wurtzite CoO(0001) with 5.7 bridging OH per nm² (a model of cobalt's native oxide), reaction [C5H7O2]* + Ru(tmm)(CO)3 → [C5H7O2]Ru(tmm)(CO)2* + CO (Ru(tmm)(CO)3 = tricarbonyl(trimethylenemethane)ruthenium) at a full inhibitor layer of acetylacetone (enol) (bound by Hacac + OH* → C5H7O2* + H2O; 2.8 per nm²), less one molecule per cell,, 1.40 nm² cell by r2SCAN+rVV10 (remark: not checked against measurements; other bonds change too) => energy change of reaction from isolated reactants to adsorbed products 1.48 eV, reaction energy including product desorption, relative to the separated reactants 1.69 eV
a-Si<sub>3</sub>N<sub>4</sub> with 4.3 NH<sub>2</sub>/nm² and 4.3 NH/nm², reaction [C5HF6O2]* + Ru(EtCp)2 → EtCp* + [C5HF6O2]Ru(EtCp) (Ru(EtCp)2 = bis(ethylcyclopentadienyl)ruthenium) at a full inhibitor layer of hexafluoroacetylacetone (enol) (bound by Hhfac + NH2* → C5HO2F6* + NH3; 1.7 per nm²), less one molecule per cell,, simulation cell cross-section 1.16 nm² by r2SCAN+rVV10 (remark: not checked against measurements; from a constrained structure, not a true saddle; its edge-sharing tetrahedra may be unusually reactive; one patch of a glass that a learned potential made; the slab has a lower form) => transition-state energy relative to the separated reactants 4.64 eV, activation energy E<sub>a</sub> referenced to the adsorbed state 5.88 eV
4H-SiC, defect pair of hydrogen in an interstitial position and a nitrogen-for-carbon substitution, at the k site of C, total magnetic moment 0 μ_B for q = +2 and 1 μ_B for q = +1 by HSE06 + one-dimensional multiphonon theory (remark: a lower electronic state was found; it has rearranged away from the named sites; one charge is never the lowest (negative U); the pair isn't bound at some charges; one vibration describes it poorly; such values missed their lab check badly, and real capture can be far faster) => hole capture cross section by direct multiphonon emission at room temperature for the defect in charge state +1 1.2e-19 cm², hole capture cross section by direct multiphonon emission at 150 K for the defect in charge state +1 1.4e-20 cm², hole capture cross section by direct multiphonon emission at 450 K for the defect in charge state +1 5.1e-19 cm², C<sub>p</sub> (300 K, direct multiphonon capture, defect charge q = +1 before capture) 1.1e-12 cm³/s, E<sub>a</sub> of the hole-capture cross-section σ<sub>p</sub>(T) around 300 K (initial charge state q = +1) 0.09 eV
slab model of the tetragonal ZrO<sub>2</sub> (101) surface (P42/nmc, free-standing, 5 cation layers), planes indexed using lattice constants 3.6, 3.6, 5.2 Å, surface oxygen replaced by NH, 4 on each face of the 45 Å² cell by r2SCAN+rVV10 (remark: not checked against measurements) => in-plane polar displacement of cations relative to anions at the film centre (magnitude) 0.024 angstrom, absolute out-of-plane polar displacement of the cations with respect to the anions at mid-film 0.000 angstrom
near-interface dangling-bond defect on a Si atom bonded to three C atoms, in SiO<sub>2</sub> on the polar (0001)/(000-1) surfaces of 4H-SiC, 0.8 Å into the 4H-SiC from interface 1, the Si face, (0001), of 4H-SiC against SiO2, total charge -1, reaction: Si-H + H in a bond of the channel → bare Si + H2 by HISS (remark: one path at one site in one model; the bonds that change differ from those named; an end point may not be fully relaxed; more than one step, with one saddle converged; the same calculation in HSE06 missed its lab check) => energy of the transition state relative to the neutral dangling bond alone, H2 in the gas and an electron at the conduction edge of 4H-SiC 0.93 eV
amorphous HfO2 with 6.7 OH per nm², reaction [C5H7O2]* + Hf(NEtMe)4 → NEtMe* + [C5H7O2]Hf(NEtMe)3* (Hf(NEtMe)4 = tetrakis(ethylmethylamido)hafnium) at a full inhibitor layer of acetylacetone (enol) (bound by Hacac + OH* → C5H7O2* + H2O; 3.3 per nm²), less one molecule per cell,, 1.19 nm² cell by HSE06-D3(BJ)//r2SCAN+rVV10 (remark: not checked against measurements; crowded by its periodic images; from a constrained structure, not a true saddle; one patch of a glass that a learned potential made) => activation energy E<sub>a</sub> referenced to the adsorbed state 2.41 eV
slab model of the tetragonal Hf<sub>0.5</sub>Zr<sub>0.5</sub>O<sub>2</sub> (112) surface (P42/nmc, free-standing, 8 cation layers), 3 HCl adsorbed on each side of the slab per 37 Å² cell, Hf and Zr on alternating planes, indexed to a 3.6 × 3.6 × 5.2 Å bulk cell by r2SCAN+rVV10 (remark: not checked against measurements; it may have no barrier to the lower form; sensitive to the arrangement of H; only metastable) => magnitude of the vacuum-level step across the film 0.02 eV
AlN, tin-for-aluminum substitution, total spin moment of 1 μB in the 0 charge state and 0 μB in the -1 charge state by DD-r2SCAN (remark: one charge is never the lowest (negative U); one vibration describes it poorly; such barriers missed their lab check, and real ones can be far lower) => electron capture barrier E<sub>b</sub> (classical, CCD, initial charge state q = 0) 0.04 eV, electron capture barrier from Marcus theory (initial charge state 0) 0.02 eV, Marcus activation energy for hole capture by the defect in charge state -1 2.20 eV
Mo/Si-terminated A15 Mo3Si(100) with 8.4 O atoms per nm², deposited at random and annealed, mean of 2 samples, 95 Å² surface cell by DFT-r2SCAN (remark: not checked against measurements) => fraction of reflected electrons with conserved in-plane wavevector 0.48, fraction of electron reflection that is interband 0.58
SiMe3(OMe) adsorbed on α-quartz SiO2(0001) with 9.7 geminal silanols per nm², coverage 0.70 per nm², intact by r2SCAN+rVV10 => total Bader charge summed over the adsorbate atoms, net of nuclear charge 0.05 e, adsorption-induced vacuum level shift -0.58 eV
AlAs, iodine-for-arsenic substitution by r2SCAN with HSE06 band edges (remark: a charge may not be stable) => zero-phonon transition energy for hole capture by the q = +1 defect 1.64 eV, d<sub>FC</sub> (hole capture, initial charge state +1) 0.57 eV, average phonon energy for hole capture in charge state +1 25 meV, lower-bound Huang-Rhys factor for capture of a hole by the defect with charge +1 22.8, crossing-point barrier for nonradiative multiphonon hole capture by the center in charge state +1 0.50 eV, emission FWHM at room temperature for hole capture in charge state +1 0.42 eV
aqueous Si(CH3)2-O in the ring Si(CH3)2O(SiH2O)2, before any attack on the bond shown by the dash by ωB97M-V/SMD//B3LYP-D4 => Si-O Wiberg bond order (bond to the leaving group) 0.70, IAO partial charge of the central Si 1.73 e, intrinsic atomic orbital (IAO) charge of the departing oxygen -1.01 e, E(HOMO) -10.246 eV, orbital energy of the possibly diffuse LUMO 0.933 eV
amorphous In-Ga-Zn oxide (In:Ga:Zn = 2:1:2), In atom (neighbours O at 2.08, 2.13, 2.15, 2.18, 2.21 and 2.44 Å; nearest metal Zn at 3.09 Å; 4.77 Å from the defect) at an O vacancy (charge +1; the missing O was bonded to 3 In; nearest metals In at 2.1 Å, In at 2.2 Å, In at 2.6 Å, In at 3.3 Å and Zn at 3.5 Å) by DFT-r2SCAN (remark: not checked against measurements; a learned potential made the glass; this method's Ga and In couplings were 30 to 70% too small in two measured radicals; the isotropic part lacks core polarization; this form is never the stable one in HSE06) => Fermi contact term for ¹¹⁵In 54.5 MHz, ¹¹⁵In hyperfine interaction along the principal axis of weakest coupling 53.2 MHz, ¹¹⁵In hyperfine coupling tensor principal component (intermediate in magnitude) 53.3 MHz, principal value of A(¹¹⁵In) with the largest magnitude 56.9 MHz
5-layer stack of BN in Ab Ca Bc Cb Ba stacking, site order: bottom to top, uppercase = anion by DFT (LDA) (remark: not checked against measurements) => VB edge position relative to E<sub>vac</sub> on the upper side -6.000 eV, conduction-band minimum (CBM) measured from the upper-surface vacuum level -1.942 eV
a-In-Ga-O (cation ratio In:Ga = 1:2), Ga atom (bonded to 4 O; 3.15 Å from the defect) at an O vacancy (charge 0; the missing O was bonded to 1 In and 3 Ga; nearest metals In at 1.8 Å, Ga at 1.9 Å, Ga at 2.3 Å, Ga at 2.3 Å and Ga at 3.2 Å) by HSE06 on r2SCAN geometries (remark: such values missed their lab check; a learned potential made the glass) => C_Q(⁷¹Ga) 13.5 MHz
adatom-reconstructed clean Si(111)-2×2, reaction SnH4(g) → SnH3* + H* (dissociative adsorption; SnH3 goes to the Si adatom and H to the Si rest atom) at an adatom and the nearest rest atom (bare Si and bare Si), periodic surface cell, 1.54 nm² by RPBE//r2SCAN+rVV10 (remark: not checked against measurements; other bonds change too; the product isn't quite the equation's) => energy of the product relative to the separated reactants -0.84 eV
cubic TaC [Fm-3m, No. 225], interstitial cobalt (Co<sub>i</sub>) diffusion by PBEsol on r2SCAN geometries (remark: not checked against measurements) => migration energy for three-dimensional diffusion 2.55 eV, formation energy of the highest transition state for Co migration, referenced to bulk Co 7.04 eV
monoclinic As2Se3 [P21/c], interstitial W by G0W0 from r2SCAN + r2SCAN+rVV10 relaxation energies (remark: a lower state may be missing; spin-orbit coupling matters here, and is left out; less sure for a partly filled d or f shell; not converged with the cell's size; not checked against measurements) => (2+/+) CTL above the VBM 0.54 eV, (+/0) CTL above the VBM 1.01 eV, (0/2−) CTL above the VBM 1.66 eV
a single Hf adatom on monolayer MoS2 by DFT-PBEsol (remark: the same calculation in r2SCAN+rVV10 missed its lab check on barriers; the adatom is metastable, as it's lower once it enters or rearranges the surface; it may sink or react before it hops; assumes that the spin changes freely along the path) => E<sub>d</sub> (hopping, easiest direction) 0.609 eV
O interstitial near the amorphous Al<sub>2</sub>O<sub>3</sub>/amorphous InGaZnO<sub>4</sub> interface, z = 0.5 Å into a-InGaZnO<sub>4</sub> (z = 0 at interface 1), nearest bonded atoms 1 O at q = +2, 2 Ga and 1 Zn at q = -2 by TASK (remark: one site in one model; the same calculation in HSE06 missed its lab check) => defect effective U parameter centered on charge state +1 0.12 eV
CH<sub>3</sub>CCH* → CH<sub>2</sub>CCH* + H* on Ru/Si-terminated RuSi(110) with the CsCl structure by harmonic transition-state theory on r2SCAN+rVV10//rev-vdW-DF2 (remark: the same calculation in rev-vdW-DF2 missed its lab check on barriers) => log10 of the rate constant of the forward reaction in s⁻¹ at 200 °C 6.4, log10 of the rate constant of the forward reaction in s⁻¹ at 300 °C 7.4, log10 of the rate constant of the forward reaction in s⁻¹ at 400 °C 8.1, log10(k<sub>rev</sub>/s⁻¹) at 300 °C, per site at unit coverages 10.3, common logarithm of the reaction probability per molecule striking the surface from the gas at 300 °C 0.0
solid Cu(C7H12NS2)2 (C7H12NS2 has SMILES S=C([S-])N1CCCCCC1), molecular solid crystallizing in P21/c, primitive cell containing 2 formula units by rev-vdW-DF2 => mass per unit volume 1.636 g/cm³, unit-cell length along the unique axis 8.758 angstrom
the reaction TaHI4* → TaI4* + H* on Al-terminated Al3Ta(110) by rev-vdW-DF2 (remark: this method missed its lab check) => barrier height from the adsorbed reactant to the transition state 0.49 eV
TiF3 [Pm-3m] by rev-vdW-DF2 (remark: open d shells are described poorly without a U) => mean atomic volume 15.1 Å3/atom [lab value: TiF3 (R-3c): volume 14.53 Å³/atom (diffraction)]